the Li-Mg compound LiMg2 (No. 189) was studied in PET-OMat-S (machine-learned potential), where its volume equals 21.5 Å³ per atom.

3R-moly disulfide (No. 160) ((0001) plane strained biaxially by +2.25%) was studied in PBE+D3(BJ), where its calculated band gap equals 0.54 eV.

In the lab, RbBe2BO3F2 (R32) shows an optical gap of 8.18 eV (UV absorption edge). RbBe2BO3F2 (No. 155) was studied in PBE0@PBE, where its calculated smallest direct gap equals 8.705 eV.

In2AsSb (P4mm) (started as P4mm) was studied in PBE+rVV10L, where its formation energy equals 0.00 eV per atom.